{"compound": "calcite-type ZnCO3", "method": "r²SCAN", "V/N [Å³ per atom]": 9.3, "observed": "volume = 9.39 Å³/atom (diffraction)"}
{"compound": "Nb2MoGaC2", "space_group": "P63/mmc", "method": "r²SCAN", "V/N [Å³ per atom]": 13.1}
{"compound": "Ba3Sn2", "space_group": "P43212", "method": "HSE06", "V/N [Å³ per atom]": 40.2}
{"compound": "SnWO4", "space_group": "Pnna", "method": "r2SCAN+rVV10", "V/N [Å³ per atom]": 13.5, "observed": "volume = 13.65 Å³/atom (diffraction)"}
{"compound": "Ba2MgB6O12", "space_group": "R-3", "method": "HSE06", "V/N [Å³ per atom]": 11.6, "observed": "volume = 11.57 Å³/atom (293 K, diffraction)"}
{"compound": "Ru3Pt", "space_group": "Pm-3m", "method": "r²SCAN", "V/N [Å³ per atom]": 13.9}
{"compound": "NaBa2Cu3S5", "space_group": "C2/m", "method": "r²SCAN", "V/N [Å³ per atom]": 21.3, "observed": "volume = 21.12 Å³/atom (150 K, diffraction)"}
{"compound": "Ni2Co3O8", "space_group": "C2/m", "method": "r²SCAN", "V/N [Å³ per atom]": 9.6}
{"compound": "BiSc6S4", "space_group": "Cmcm", "method": "r2SCAN+rVV10", "V/N [Å³ per atom]": 19.5}
{"compound": "Ra6VO8", "space_group": "Fm-3m", "method": "r²SCAN", "V/N [Å³ per atom]": 21.9}
{"compound": "Ni21B6Sb2", "space_group": "Fm-3m", "method": "r²SCAN", "V/N [Å³ per atom]": 10.0, "observed": "volume = 10.22 Å³/atom (diffraction)"}
{"compound": "Sr24Ca7PdO32", "space_group": "R3m", "method": "r²SCAN", "V/N [Å³ per atom]": 16.4}
{"compound": "Hg8Cd7RuTe8Se8", "space_group": "P1", "method": "r2SCAN+rVV10", "V/N [Å³ per atom]": 31.3}
{"compound": "SrCa(CO3)2", "space_group": "P21/m", "method": "r²SCAN", "V/N [Å³ per atom]": 12.0, "observed": "SrCa(CO3)2 (Pmc21): volume = 12.24 Å³/atom (diffraction)"}
{"compound": "Ho2AlSi2", "space_group": "Immm", "method": "r²SCAN", "V/N [Å³ per atom]": 19.9, "observed": "volume = 19.78 Å³/atom (diffraction)"}
{"compound": "wolframite-type ZnMoO4", "method": "HSE06", "V/N [Å³ per atom]": 11.0, "observed": "ZnMoO4 (P-1): volume = 14.27 Å³/atom (diffraction)"}